Simulation summary

[DFT (r2SCAN)] SnPd2Lu2 [#127]: atomic volume = 20.9 Å³ per atom
[DFT (r2SCAN)] HfZr3O8 [C2/m], at 8 GPa: atomic volume = 10.6 Å³ per atom
[GFN1-xTB (tight binding)] AlGa3In2N6 [#8], -1.5% biaxial strain in the (100) plane: atomic volume = 13.9 Å³ per atom
[PBE+U] CrNi5O8 [#166]: atomic volume = 10.4 Å³ per atom
[DFT-PBE] In5N2Sb3 [#119]: atomic volume = 26.9 Å³ per atom
[MACE-MPA-0 (machine-learned potential)] Ti4C3N [R-3m]: atomic volume = 10.0 Å³ per atom
[PET-OMAD-S+D3(BJ) (machine-learned potential)] Hf2ZrS6 [P-3m1], -2.25% biaxial strain in the (0001) plane: atomic volume = 19.6 Å³ per atom
[SevenNet-0 (machine-learned potential)] Hg2AsF [#156]: atomic volume = 23.8 Å³ per atom
[rev-vdW-DF2] SnTiW2S8 [#187]: atomic volume = 19.2 Å³ per atom
[DFT (LDA)] BN [Fmm2], +1.5% biaxial strain in the (010) plane: atomic volume = 9.0 Å³ per atom; vs experiment: unstrained BN (F-43m): volume = 5.91 Å³/atom (diffraction)
[DFT (r2SCAN)] InGa5N4As2 [#156]: atomic volume = 15.6 Å³ per atom
[DFT-PBEsol] Al2CuCo [#123]: atomic volume = 12.1 Å³ per atom
[DFT-PBE] Pt2NCl [#115], +1.6% biaxial strain in the (001) plane: atomic volume = 16.0 Å³ per atom
[DFT-PBE] berlinite (aluminium orthophosphate) [#152], -0.8% biaxial strain in the (11-20) plane: atomic volume = 13.5 Å³ per atom; vs experiment: unstrained AlPO4 (P3221): volume = 12.88 Å³/atom (298 K, diffraction)
[EAM (force field)] ferrite (elemental iron), at 8 GPa: atomic volume = 11.3 Å³ per atom; vs experiment: Fe (Im-3m) at ambient pressure: volume = 11.64 Å³/atom (10 K, diffraction)
[DFT-PBEsol] NiZnInBi [P3m1], +1.5% biaxial strain in the (0001) plane: atomic volume = 20.3 Å³ per atom